Q: What does PBE+D3(BJ) give for TaNbW<sub>2</sub>S<sub>8</sub> (No. 25)?
A: The lattice parameter along the a axis is 3.224 angstrom, the unit-cell parameter b is 12.01 angstrom, the c-axis length is 5.590 angstrom, the mass per unit volume is 6.888 g/cm3 and the average nearest-neighbor distance ⟨d<sub>NN</sub>⟩ is 2.433 angstrom.

Task: estimate the r2SCAN+D3(BJ) result for In<sub>8</sub>TeS<sub>3</sub>Se<sub>4</sub> (No. 156) (+1% [1-100] uniaxial strain).
Answer: lattice parameter along the a axis 4.032 angstrom, c-axis length 33.49 angstrom, mass per unit volume 5.168 g/cm3, average nearest-neighbor distance ⟨d<sub>NN</sub>⟩ 2.627 angstrom, shortest bond length from Se to its first coordination sphere 2.641 angstrom and first-shell Se bond distance (max.) 2.649 angstrom

Task: estimate the GGA-PBE result for calcite-type ScBO<sub>3</sub> (at 6 GPa).
Answer: static dielectric constant 13.9

Task: estimate the GGA-PBE result for La<sub>4</sub>PdNiO<sub>8</sub> (No. 12) (at 3 GPa) (remark: not the ground state).
Answer: electronic DOS in a window of about ±0.4 eV centered on the Fermi energy 0.143 states/eV per atom, near-E<sub>F</sub> spin polarization -14.15 % and largest atomic spin magnetic moment 1.030 Bohr magnetons

Task: estimate the r²SCAN result for Na3Bi (P63/mmc) (on the lattice of Na3Sb).
Answer: calculated energy band gap 0.41 eV
Experimentally, Na3Bi (6-layer polytype, P63/mmc) has a band gap of 0.07 eV (film, 4 layers, 4.5 K, scanning tunnelling spectroscopy).

Task: estimate the GGA-PBEsol result for GaAl<sub>2</sub>P<sub>3</sub> (No. 119).
Answer: lattice parameter along the a axis 3.865 angstrom, c-axis length 16.36 angstrom, mass per unit volume 2.945 g/cm3 and average nearest-neighbor distance ⟨d<sub>NN</sub>⟩ 2.364 angstrom

Task: estimate the LDA result for ScYAlN<sub>3</sub> (No. 156).
Answer: bulk elastic modulus 215 GPa

Q: What does GGA-PBEsol give for α-GeTe (No. 160) (remark: without LO-TO splitting)?
A: The highest-frequency Γ mode without LO–TO splitting is 124 1/cm.
Measurements on it find a highest zone-centre phonon of 122 cm⁻¹ (rhombohedral, A1 mode, Raman).